First-principles data

Si3CGe2 (P3m1), neutral Si-on-C antisite, 24-atom cell
functional: PBEsol
density of states within about 0.4 eV of the Fermi energy: 0.127 states/eV per atom

HfMoN2 (P-6m2, No. 187)
functional: r2SCAN
density of states within about 0.2 eV of the Fermi energy: 0.549 states/eV per atom
average vF: 2.650 10⁵ m/s

wurtzite MgTe
functional: PBEsol
static εr: 8
observed: static permittivity = 6.1 (β, wurtzite)

YNi2B2C (I4/mmm), (100) surface, 3.5 Å film
functional: PBE
density of states within about 0.2 eV of the Fermi energy: 0.529 states/eV per atom

ZnInAlO4 (Imma)
functional: MACE-MPA-0 (machine-learned potential)
atomic volume: 12 A^3/atom

BAs, neutral As-on-B antisite in a sheet, 32-atom cell
functional: r2SCAN
vertical height h between the lowest and highest atoms: 1.406 Å
mean outward displacement of first-shell atoms from the defect site: 0.039 Å
maximum host-atom displacement Δr_max: 0.638 Å

LiAgSe (P21, No. 4)
functional: PBEsol
formation energy: -0.6 eV per atom

InGa4AlN6 (Cm, No. 8), neutral O_i defect, pure-element reservoirs, 36-atom supercell
functional: PBE
remark: doubtful: it includes the strain energy of another functional's geometry
energy of formation: 2.0 eV

InAl3PAs3 (Pm)
functional: PET-OMAD-S (machine-learned potential)
highest Gamma-point phonon wavenumber of the calculated cell: 409.9 cm⁻¹

2H-WSSe (P63mc, No. 186)
functional: HSE06
calculated minimum direct band gap: 2.202 eV
observed: WSSe (alloy, P63/mmc): optical gap = 1.77 eV (1 layer, micro-photoluminescence peak)

Sn2GeS3Se3 (P31m)
functional: PET-MAD-S 1.6+D3(BJ) (machine-learned potential)
bulk elastic modulus: 36 GPa

Ga3AsSb2 (Cmc21, No. 36), (1 1 0) surface plane, t_film = 8.3 Å
functional: PBEsol
mean nearest-neighbour (NN) spacing: 2.494 Å
film thickness t from the outermost nuclear positions: 7.532 Å
closest atom–atom distance: 2.399 Å

GeSi2 (C2/m), (010) surface, 7.8 Å film, hydrogen-capped
functional: PBE0@PBE
calculated electronic band gap: 2.5 eV

AlAs, (1 1 0) surface plane, t_film = 10.1 Å
functional: PBE+D3(BJ)
E_surf: 1.0 J/m^2

Cs2Pd2PtS4 (Fmmm)
functional: r2SCAN
remark: doubtful: it includes the strain energy of another functional's geometry
energy of mixing ΔE_mix (reference states: Cs2Pt3S4 and Cs2Pd3S4, both in space group Fmmm): -3.748 meV per atom

PtNiAl2 (Pmmm, No. 47), (1 1 0) surface plane, t_film = 4.2 Å
functional: PBE
remark: doubtful
density of states within about 0.2 eV of the Fermi energy: 0.597 states/eV per atom